Computed values

DFT-PBEsol run on AlGa₃P₃As (Amm2) finished: relative permittivity εr (electronic contribution, averaged over directions) = 10.63, long-wavelength refractive index n∞ averaged over polarisation directions = 3.260
DFT (r2SCAN) run on Na4MgTe2Br2 (I4/mmm) finished: relative permittivity εr (electronic contribution, averaged over directions) = 4.264
DFT-PBEsol run on A-type lutetium oxide finished: relative permittivity εr (electronic contribution, averaged over directions) = 4.632, long-wavelength refractive index n∞ averaged over polarisation directions = 2.152, extraordinary minus ordinary refractive index = -0.036; vs expt.: Lu2O3 (Ia-3): electronic permittivity 4, refractive index 1.91 (polycrystal, at 1060 nm, prism method)
DFT (LDA) run on MgP2O6 (C2/m) finished: relative permittivity εr (electronic contribution, averaged over directions) = 2.860, long-wavelength refractive index n∞ averaged over polarisation directions = 1.691; vs expt.: MgP2O6 (amorphous): refractive index 1.4974 (at 546.1 nm)
DFT-PBEsol run on ilmenite-type LiNbO3 (R-3) finished: relative permittivity εr (electronic contribution, averaged over directions) = 4.505; vs expt.: LiNbO3 (R3c): electronic permittivity 4.5 (single crystal, at 1060 nm, square of refractive index at 1.06 um)
DFT-PBE run on SnPbZrTiO6 (Pmm2) finished: relative permittivity εr (electronic contribution, averaged over directions) = 6.141, long-wavelength refractive index n∞ averaged over polarisation directions = 2.478
DFT-PBE run on ordered Cs₀.₂₅Rb₀.₇₅H (Pm-3m) finished: relative permittivity εr (electronic contribution, averaged over directions) = 2.934
DFT-PBEsol run on Na₂SrGeS₄ (I-42m) finished: relative permittivity εr (electronic contribution, averaged over directions) = 4.594, long-wavelength refractive index n∞ averaged over polarisation directions = 2.143, extraordinary minus ordinary refractive index = 0.051
PBE+D3(BJ) run on In4SeS3 (R3m) (remark: doubtful) finished: relative permittivity εr (electronic contribution, averaged over directions) = 7.689, long-wavelength refractive index n∞ averaged over polarisation directions = 2.773
DFT-PBEsol run on BST50 (I4mm) finished: relative permittivity εr (electronic contribution, averaged over directions) = 6.249, long-wavelength refractive index n∞ averaged over polarisation directions = 2.500; vs expt.: Ba0.5Sr0.5TiO3 (alloy, Pm-3m): electronic permittivity 5.48 (298 K, square of refractive index, film deposited at 50% OMR, refractive index squared), refractive index 2.45 (film, at 470 nm, 298 K)
DFT (r2SCAN) run on hexagonal antiperovskite Ba3NSb (P63/mmc) (remark: doubtful) finished: relative permittivity εr (electronic contribution, averaged over directions) = 8.892, long-wavelength refractive index n∞ averaged over polarisation directions = 2.982
PBE+D3(BJ) run on BiAsF₁₀ (P4/m) finished: relative permittivity εr (electronic contribution, averaged over directions) = 2.315, long-wavelength refractive index n∞ averaged over polarisation directions = 1.522, extraordinary minus ordinary refractive index = 0.085
DFT-PBEsol run on Al₃InAsSb₃ (R3m) (remark: doubtful) finished: relative permittivity εr (electronic contribution, averaged over directions) = 13.47
DFT-PBEsol run on ordered In₀.₅Al₀.₅N (P3m1) (remark: doubtful) finished: relative permittivity εr (electronic contribution, averaged over directions) = 6.846, long-wavelength refractive index n∞ averaged over polarisation directions = 2.616
DFT-PBEsol run on BaSrGaVO₆ (F-43m) finished: relative permittivity εr (electronic contribution, averaged over directions) = 6.426
DFT (r2SCAN) run on LiBiS₂ (R-3m) finished: relative permittivity εr (electronic contribution, averaged over directions) = 8.681, long-wavelength refractive index n∞ averaged over polarisation directions = 2.946
DFT-PBEsol run on Cu₂AlGaS₄ (I-4) (remark: doubtful) finished: relative permittivity εr (electronic contribution, averaged over directions) = 7.817, long-wavelength refractive index n∞ averaged over polarisation directions = 2.796
DFT-PBEsol run on LiNbO3-type lithium tantalate finished: relative permittivity εr (electronic contribution, averaged over directions) = 5.100, long-wavelength refractive index n∞ averaged over polarisation directions = 2.258, extraordinary minus ordinary refractive index = 0.024; vs expt.: electronic permittivity 4.73 (single crystal, at 500 nm, in the basal plane, square of index near 500 nm, not long-wavelength limit), refractive index 2.175 (single crystal, at 589 nm), size of the birefringence 0.006 (single crystal, at 589 nm)
DFT-PBEsol run on yttrium hafnate (C2/m) finished: relative permittivity εr (electronic contribution, averaged over directions) = 3.674, long-wavelength refractive index n∞ averaged over polarisation directions = 1.917
DFT-PBE run on HfSiC2 (P3m1) finished: relative permittivity εr (electronic contribution, averaged over directions) = 11.63, long-wavelength refractive index n∞ averaged over polarisation directions = 3.410
DFT-PBE run on rock-salt PbTe (Fm-3m) (remark: doubtful) finished: relative permittivity εr (electronic contribution, averaged over directions) = 26.10, long-wavelength refractive index n∞ averaged over polarisation directions = 5.109; vs expt.: electronic permittivity 32.8, refractive index 5.48 (at 18520 nm)
DFT-PBEsol run on ordered Ga₀.₅Al₀.₅As (Pmn2₁) (remark: doubtful) finished: relative permittivity εr (electronic contribution, averaged over directions) = 11.61, long-wavelength refractive index n∞ averaged over polarisation directions = 3.408
DFT-PBEsol run on ordered CsBr₀.₅Cl₀.₅ (P4/mmm) finished: relative permittivity εr (electronic contribution, averaged over directions) = 3.080, long-wavelength refractive index n∞ averaged over polarisation directions = 1.755, extraordinary minus ordinary refractive index = 0.003
DFT-PBEsol run on CdSnPbCl₆ (P312) (remark: doubtful) finished: relative permittivity εr (electronic contribution, averaged over directions) = 4.676, long-wavelength refractive index n∞ averaged over polarisation directions = 2.162